Task: estimate the r2SCAN result for a (110) slab of cubic At1 Fr1 in Pm3̄m (thickness t = 6.6 Å).
Answer: surface energy 0.12 J/m2

Task: estimate the HSE06+D3 result for a 2D slab of trigonal Sc2 Se3 in P3̄m1 (3-layer slab).
Answer: energy of cleavage 0.22 J/m2

Q: What does PBEsol give for Ag on the Ti site (Ag_Ti) in TiO₂-II (1-in-8 replacement) (remark: doubtful: the moment doesn't fit the electron count, so bands are partly filled on this k-mesh)?
A: The theoretical largest Eg near the Fermi energy is 1.516 eV and the theoretical electronic gap between occupied and empty levels is 0.000 eV.
In the lab, TiO2 (Pbcn) shows an optical gap of 3.18 eV (nanostructure, roughly, taken as an indirect gap, at an unstated temperature, by EELS and diffuse reflectance, on a nanocrystalline powder).

Task: estimate the PBEsol result for monoclinic O1 Sc6 Zr2 in C2/m.
Answer: formation energy -0.65 eV atom⁻¹

Q: What does HSE06 give for a (110) slab of orthorhombic As1 Ba2 Bi1 Cd1 in Cmc2₁ (thickness t = 4.6 Å)?
A: The mean nearest-neighbour (NN) spacing is 2.865 Å, the z_max − z_min of the slab's atomic positions is 4.293 Å and the minimum distance between any two atoms is 2.596 Å.

Task: estimate the mBEEF result for orthorhombic Co2 Nb3 Ru1 Si3 in Amm2.
Answer: density of states N(E) averaged over approximately EF ± 0.4 eV 0.619 states/eV per atom, spin polarisation of the electronic states near the Fermi level 0.22 % and highest spin moment of any atom 0.564 Bohr magnetons

Task: estimate the PBEsol result for a (100) slab of tetragonal In1 K1 Te2 in I4/mcm (thickness t = 17.1 Å).
Answer: theoretical E_gap 1.23 eV

Task: estimate the r2SCAN result for Pt on the Ir site (Pt_Ir) in hexagonal Ca1 Ir1 O3 in P6₃22 (1-in-6 replacement).
Answer: density of states N(E) averaged over approximately EF ± 0.4 eV 0.322 states/eV per atom

Q: What does optB88-vdW give for Nb on the Ta site (Nb_Ta) in trigonal Se2 Ta1 Te2 Zr1 in P3̄m1 (8.33% Nb substitution) (remark: doubtful: the cells may differ in a second way, such as a distortion that only some of them made, so their differences needn't come from the stated change)?
A: The density of states N(E) averaged over approximately EF ± 0.4 eV is 0.393 states/eV per atom.

Task: estimate the r2SCAN result for cubic Mg2 N1 Sc6 in Fm3̄m.
Answer: cell length a 9.136 Å, crystallographic density Dx 2.895 g cm⁻³, mean nearest-neighbour (NN) spacing 2.439 Å and minimum distance between any two atoms 2.213 Å

Task: estimate the r2SCAN result for a (001) slab of orthorhombic Mg4 Sn3 in Immm (thickness t = 11.3 Å).
Answer: density of states N(E) averaged over approximately EF ± 0.2 eV 0.378 states/eV per atom

Task: estimate the HSE12 result for trigonal Ba1 Co1 O6 Os1 in P312.
Answer: magnetic moment 0.11 Bohr magnetons per atom

Task: estimate the HSE06+BSE result for SnSi5N8 in Pm.
Answer: Eb^exc of the direct-exciton ground state 0.682 eV, first bright exciton energy EX 4.131 eV and index of refraction n at a wavelength of 589 nm accounting for electron-hole attraction 2.096

Q: What does HSE06 give for the (010) surface of In2Al2AsSb3 in P1 (8.8 Å film)?
A: The theoretical smallest direct gap is 1.744 eV.

Q: What does r2SCAN give for vanadium on the Sc site (site 1 of 2) in rhombohedral O6 Sc1 Y3 in R3̄ (1-in-4 replacement)?
A: The M_tot per cell is 2 Bohr magnetons and the highest spin moment of any atom is 1.616 Bohr magnetons.

Q: What does PBEsol give for a (100) slab of orthorhombic Bi1 Pd2 Sr1 in Pna2₁ (thickness t = 11.6 Å)?
A: The density of states N(E) averaged over approximately EF ± 0.2 eV is 0.319 states/eV per atom.

Q: What does PBEsol give for orthorhombic Ge3 Sc1 in Cmcm?
A: The density of states N(E) averaged over approximately EF ± 0.2 eV is 0.348 states/eV per atom, the VRH shear modulus G is 60.40 GPa, the Hill-averaged Young's modulus is 147.6 GPa, the Hill-averaged Poisson ratio is 0.222, the longitudinal acoustic velocity (polycrystalline average) is 5.275 km/s and the transverse wave speed cT in a polycrystalline solid is 3.153 km/s.

Task: estimate the HSE12 result for a (001) slab of cubic Pb1 S2 in Pa3̄ (thickness t = 10.3 Å).
Answer: theoretical E_gap 1.81 eV

Task: estimate the rVV10 result for a neutral vacant Te site (Vac_Te) (site 2 of 7) in monoclinic Hf1 Se1 Te7 Zr3 in Pm (24-site supercell, all Δμ = 0 relative to the elemental phases).
Answer: formation energy 2.97 eV

Q: What does r2SCAN give for 8H-ZnS?
A: The cell length a is 3.810 Å and the unit-cell edge length c is 24.91 Å.
In experiments on it, a = 3.82, c = 24.96 Å (8H).

Q: What does MACE-MPA-0 (machine-learned potential) give for S substituting for P in HfZrAsP in P-6m2 (1 in 8)?
A: The substitution energy E_sub is 0.11 eV.

Q: What does GW (G0W0@r2SCAN) give for Sc substituting for Sr in SrH2O2 in Pnma (1 in 8)?
A: The theoretical largest Eg near the Fermi energy is 3.840 eV and the theoretical electronic gap between occupied and empty levels is 1.487 eV.

Q: What does PBEsol0 give for Ru substituting for Al in AlN in F-43m (3.7% Ru) (remark: doubtful: the moment doesn't fit the electron count, so bands are partly filled on this k-mesh)?
A: The theoretical largest Eg near the Fermi energy is 1.593 eV, the theoretical electronic gap between occupied and empty levels is 0.000 eV, the M_tot per cell is 0.750 Bohr magnetons and the highest spin moment of any atom is 0.451 Bohr magnetons.
In experiments on undoped AlN (zincblende, F-43m), the band gap is 5.34 eV.

Q: What does PBEsol give for a neutral vacant F site (Vac_F) in lacroixite (NaAlPO₄F) (48-site supercell, all Δμ = 0 relative to the elemental phases)?
A: The formation energy is 6.63 eV.

Task: estimate the r2SCAN result for tetragonal Ba1 Ni1 Si1 in P4/nmm.
Answer: atomic volume 27.1 Å^3/atom

Q: What does HSE06 give for B substituting for C in Yb2CN2O2 in P-3m1 (1 in 4)?
A: The density of states N(E) averaged over approximately EF ± 0.4 eV is 0.700 states/eV per atom.

Task: estimate the r2SCAN result for a neutral Bi vacancy in Y5Bi4Te in I4/m (30-atom cell).
Answer: density of states N(E) averaged over approximately EF ± 0.4 eV 0.338 states/eV per atom

Q: What does PBEsol give for Cd on the Sn site (Cd_Sn) in cubic Cu4 Sn1 Zn1 in F4̄3m (1-in-4 replacement) (remark: doubtful)?
A: The substitution energy E_sub is 0.39 eV.

Task: estimate the HSE06 result for the (100) surface of Sc2Al3Ge2 in C2/m (9.6 Å film) (remark: doubtful: it includes the strain energy of another functional's geometry).
Answer: surface energy 1.26 J/m2

Task: estimate the PBEsol result for a neutral vacant Sn site (Vac_Sn) in tetragonal Si2 Sn1 Y5 in I4/mcm (32-site supercell, all Δμ = 0 relative to the elemental phases) (remark: doubtful: it relaxed to a cell whose proportions differ from the given one's by over 8%).
Answer: formation energy 3.86 eV

Task: estimate the PBEsol result for a neutral vacant Ta site (Vac_Ta) (site 2 of 3) in triclinic C1 Nb1 Ta3 in P1̄ (30-site supercell, all Δμ = 0 relative to the elemental phases).
Answer: formation energy 4.43 eV

Q: What does PBEsol give for Y3Ru2In in P4/mmm?
A: The elastic stiffness c33 is 120.5 GPa, the elastic stiffness c44 is 40.84 GPa, the Hill-averaged Poisson ratio is 0.311, the longitudinal acoustic velocity (polycrystalline average) is 4.444 km/s, the transverse wave speed cT in a polycrystalline solid is 2.325 km/s and the Debye temperature from elastic constants is 279.8 K.